First-principles data

## Ge1 Ir3 Ru1 Si3 (space group R3, #146)
MACE-MPA-0 (machine-learned potential) results
G$_{VRH}$: 101.8 GPa
isotropic Young's modulus in the Voigt–Reuss–Hill (VRH) scheme: 274.0 GPa
C$_{11}$: 453.1 GPa
C$_{12}$: 228.3 GPa
C$_{13}$: 219.7 GPa
C$_{33}$: 430.5 GPa

## Co1 Mo2 Ni1 P2 (space group P-62m, #189), strained +3% in shear between [0001] and [1-100]
DFT (PBE) results
strain energy E$_s$: 4.268 meV atom⁻¹
σ$_{shear}$: 3.686 GPa

## ordered Hf$_{0.5}$Ti$_{0.5}$Si (space group Pmmm, #47)
PET-OMat-S (machine-learned potential) results
V/N: 16.2 Å³/atom

## Pt2Pd2GeSi3 (space group Pm), -4.5% biaxial strain in the (001) plane
DFT-LDA results
N(E) within ~0.2 eV of E$_F$: 0.303 states/eV per atom
strain energy E$_s$: 49.11 meV atom⁻¹
direction-averaged in-plane stress σ$_{ip}$ (positive for tension): -11.95 GPa

## Al3 In2 N1 P4 (space group Cm, #8), +2% (010) biaxial strain
DFT (PBEsol) results
calculated E$_{gap}$: 0.29 eV

## ordered InSe$_{0.5}$S$_{0.5}$ (space group P-6m2, #187), -1.5% (0001) biaxial strain
PBE+D3(BJ) results
cell parameter a: 3.897 Å
c: 16.65 Å
crystal density: 5.169 g/cm³
average nearest-neighbor distance: 2.584 Å
shortest S–neighbor distance in the first coordination shell: 2.539 Å
first-shell S bond distance (max.): 2.539 Å

## rock-salt YAs, P = 1.5 GPa
DFT (PBE) results
cell parameter a: 5.784 Å
crystal density: 5.622 g/cm³
average nearest-neighbor distance: 2.892 Å
shortest As–neighbor distance in the first coordination shell: 2.892 Å
first-shell As bond distance (max.): 2.892 Å
ΔV/V$_0$: -1.867 %
experimental value: YAs (Fm-3m) at ambient pressure: density 5.59 g/cm³ (298 K); YAs (NaCl structure, Fm-3m) at ambient pressure: a = 5.796 Å

## Cd4SeTe3 (space group Pmm2), -3% biaxial strain in the (100) plane
DFT (r2SCAN) results
CBM effective mass: 0.09 m_e

## ordered Hf$_{0.5}$Ti$_{0.5}$Si$_2$ (space group C2/m, #12)
DFT (PBE) results
remark: doubtful: it includes the strain energy of another functional's geometry
ΔE$_f$: -0.53 eV/atom

## Mo1 N2 Zr1 (space group P-6m2, #187)
SCAN results
calculated E$_{gap}$: 0.00 eV

## ordered AlTe$_{0.25}$Se$_{0.25}$S$_{0.5}$ (space group P3m1, #156)
r²SCAN+D3(BJ) results
remark: without LO-TO splitting
highest Γ-point phonon frequency: 471 cm-1

## Cd1 O2 Sn1 (space group P4mm, #99)
r²SCAN+rVV10 results
CBM effective mass: 0.34 m_e

## paraelectric LiNbO$_3$
DFT (PBE) results
calculated E$_{gap}$: 2.50 eV
experimental value: LiNbO3 (R3c): optical gap 3.8 eV (optical absorption)

## Br2 Cs1 I1 Sn1 (space group Amm2, #38), [001] axis strained uniaxially by +2%
PBE+D3(BJ) results
calculated minimum direct band gap: 0.363 eV
experimental value: unstrained Br2 Cs1 I1 Sn1 (alloy, Pm-3m): band gap 1.65 eV (optical absorption onset)

## C1 Fe1 V1 (space group P3m1, #156)
DFT (PBEsol) results
N(E) within ~0.2 eV of E$_F$: 0.957 states/eV per atom
average v$_F$: 2.286 10⁵ m/s
highest spin moment of any atom: 0.914 μ_B

## Al4 Ga4 N7 P1 (space group Cm, #8)
DFT (PBEsol) results
ΔE$_f$: -0.86 eV/atom

## cubic LaAlO$_3$ (space group Pm-3m, #221), +1.5% (111) biaxial strain
DFT (PBE) results
remark: without LO-TO splitting
highest Γ-point phonon frequency: 624 cm-1

## ordered Sn$_{0.5}$Si$_{0.5}$O$_2$ (space group I4$_1$md, #109), +2.4% (001) biaxial strain
DFT (r2SCAN) results
m$_h$* (harmonic average over directions): 1.539 m_e
strain energy E$_s$: 11.30 meV atom⁻¹
direction-averaged in-plane stress σ$_{ip}$ (positive for tension): 7.579 GPa

## As2 Ba1 Ir1 Mn1 (space group I-4m2, #119)
SevenNet-0 (machine-learned potential) results
lowest Γ-point phonon frequency excluding acoustic modes (imaginary reported as negative): 55.20 cm-1

## hcp Ta
PET-OMAD-S (machine-learned potential) results
V/N: 18.2 Å³/atom
experimental value: Ta (P-421m): volume 18.44 Å³/atom (295 K, diffraction)

## Pb3WO5BrCl (space group Cmcm)
DFT (PBE) results
V/N: 19.8 Å³/atom

## ordered Si$_{0.625}$Ge$_{0.375}$ (space group P-43m, #215), -1% (110) biaxial strain
Tersoff (force field) results
V/N: 20.6 Å³/atom

## O4 Ti1 V1 (space group Pc, #7), -2.25% strain along [010], no Poisson relaxation
DFT (PBEsol) results
remark: doubtful: the cell's symmetry or starting geometry may have kept it from a lower structure
N(E) within ~0.4 eV of E$_F$: 0.419 states/eV per atom
spin polarization P close to the Fermi level: 82.92 %
highest spin moment of any atom: 0.722 μ_B
strain energy E$_s$: 5.862 meV atom⁻¹
uniaxial stress (tension positive): -5.762 GPa

## Be1 Se1 Te1 Zn1 (space group Pmm2, #25), +1.2% (100) biaxial strain
PET-MAD-S 1.6+D3(BJ) (machine-learned potential) results
strain energy E$_s$: 1.209 meV atom⁻¹
direction-averaged in-plane stress σ$_{ip}$ (positive for tension): 0.699 GPa

## δ-NbN
DFT (r2SCAN) results
V/N: 10.7 Å³/atom
experimental value: volume 10.50 Å³/atom (diffraction)

## ordered CuAl$_{0.5}$Ga$_{0.5}$S$_2$ (space group I-4, #82), -3% (001) biaxial strain
DFT (PBE) results
remark: doubtful
static ε$_r$: 9.9

## ordered CuCdAs$_{0.25}$P$_{0.75}$ (space group P-43m, #215)
HSEsol results
calculated E$_{gap}$: 0.00 eV

## Ca1 O3 Sn1 (space group Pm-3m, #221), same cell size and shape as PbSnO$_3$
DFT (PBEsol) results
bulk modulus B$_0$: 134 GPa
experimental value: Ca1 O3 Sn1 (Pnma): bulk modulus 163 GPa (high-pressure diffraction)

## tetragonal BaTiO$_3$ (space group P4mm, #99), +1.5% (001) biaxial strain
rigid-ion Morse (force field) results
remark: doubtful
strain energy E$_s$: 3.516 meV atom⁻¹
direction-averaged in-plane stress σ$_{ip}$ (positive for tension): 2.917 GPa

## Pb2ZrSnO6 (space group P4mm)
optB88-vdW results
CBM effective mass: 0.41 m_e

## Al1 Hf1 (space group P-6m2, #187)
DFT (PBE) results
V/N: 19.6 Å³/atom

## O5 Re1 Sn1 (space group Amm2, #38)
DFT-LDA results
highest spin moment of any atom: 0.004 μ_B